crystal & symmetry & case & method & remark & result & measured \\
\hline
LuScSi (lutetium scandium silicide) & No. 139 & - & MACE-MPA-0 (machine-learned potential) & - & lowest optical phonon at the zone centre (negative if imaginary) 63.16 cm⁻¹ & - \\
C₂N₂Te₂ & No. 19 & P = 1 GPa & rev-vdW-DF2 & - & electron effective mass 1.49 electron masses & - \\
HfTi₂Zn₂Al₂ intermetallic & No. 8 & ordered, space group Cm, 50% unlike pairs & r2SCAN & - & formation energy -0.35 eV per atom & - \\
LiLuNiSn & F-43m & - & HSE06 & doubtful & electron effective mass 0.48 electron masses & - \\
MgCdHg2Se4 & P-1 & +1.2% biaxial strain in the (010) plane & PBEsol & - & calculated smallest direct gap 1.157 eV & - \\
LiIn₇ intermetallic & No. 225 & - & AM05 & doubtful & density of states within about 0.2 eV of the Fermi level 0.421 states/eV per atom & - \\
Ba₉Ge₄O & No. 87 & - & SevenNet-0 (machine-learned potential) & - & volume 37.0 Å³ per atom & - \\
Ti₇Te (titanium telluride) & No. 225 & P = 3 GPa & BEEF-vdW & - & calculated band gap 0.00 eV & - \\
AgCuSnTe₃ (silver copper tin telluride) & No. 11 & +1.6% strain along the [100] axis, no transverse cell relaxation & r2SCAN & - & density of states within about 0.4 eV of the Fermi level 0.453 states/eV per atom; energy relative to the unstrained cell 1.321 meV/atom; uniaxial stress, positive in tension 1.043 GPa & - \\
NpN₂ (neptunium nitride) & No. 225 & - & PET-OMat-S (machine-learned potential) & - & volume 11.9 Å³ per atom & volume = 12.57 Å³/atom (298 K, diffraction) \\
La₃Zn₂In₄ intermetallic & No. 12 & - & vdW-DF2 & - & calculated band gap 0.00 eV & - \\
Nb₂FeLaO₇Cl & No. 123 & - & PBEsol+DMFT & - & calculated band gap 0.31 eV & - \\
W4Ta3ReSn4 & Amm2 & - & HSE06 & - & formation energy 0.05 eV per atom & - \\
AlGa₃Se₃S & No. 156 & - & PET-MAD-S 1.6+D3(BJ) (machine-learned potential) & - & bulk modulus 35 GPa & - \\
Cr₂ZrS₄ (chromium zirconium sulfide) & No. 12 & collinear AFM, moments changing sign from one (100) plane to the next & PBEsol & - & magnetic moment 0.00 μB per atom & - \\
FeRh₆Pd intermetallic & No. 25 & - & PBEsol & not the ground state & density 12.00 g/cm³; mean distance to the nearest neighbour 2.648 Å; lattice constant a 2.682 Å; lattice constant b 8.657 Å; lattice constant c 4.646 Å; mean distance from the Rh site to its 12 nearest neighbours 2.673 Å & - \\
Nb2BiS6 & C2/m & -1.5% biaxial strain in the (001) plane & r2SCAN-L & - & density of states within about 0.2 eV of the Fermi level 0.164 states/eV per atom & - \\
ZrMoN₂ (zirconium molybdenum nitride) & No. 166 & - & MACE-MPA-0 (machine-learned potential) & - & elastic constant C44 125.5 GPa; Poisson's ratio (Hill average) 0.360; longitudinal speed of sound in a polycrystal 6.337 km/s; transverse speed of sound in a polycrystal 2.964 km/s; elastic Debye temperature 442.6 K & - \\
V₂Zr₂C₃N & No. 166 & - & r2SCAN & - & bulk modulus 265 GPa & - \\
HfZr₄Zn intermetallic & No. 123 & - & PBEsol & - & density of states within about 0.2 eV of the Fermi level 1.204 states/eV per atom; shear modulus (Hill average) 33.87 GPa; Young's modulus (Hill average) 91.51 GPa; elastic constant C11 149.3 GPa; elastic constant C12 58.94 GPa; elastic constant C13 95.01 GPa & - \\
CaTiIrAl & P4/nmm & -0.5% biaxial strain in the (110) plane & r2SCAN & - & strain normal to the (110) plane 0.397 % & - \\
TiMoRuCo₃ intermetallic & No. 160 & - & mBEEF & - & density of states within about 0.2 eV of the Fermi level 1.495 states/eV per atom & - \\
Ti2SSeTe2 & R3m & on the lattice of Mo2SSeTe2 & HSE03+SOC & - & calculated band gap 0.00 eV & - \\
URhSb (uranium rhodium antimonide) & No. 216 & - & PBEsol & - & lattice constant a 6.467 Å; density 11.36 g/cm³; mean distance to the nearest neighbour 2.800 Å & a = 6.531 Å (MgAgAs type, powder, X-ray diffraction) \\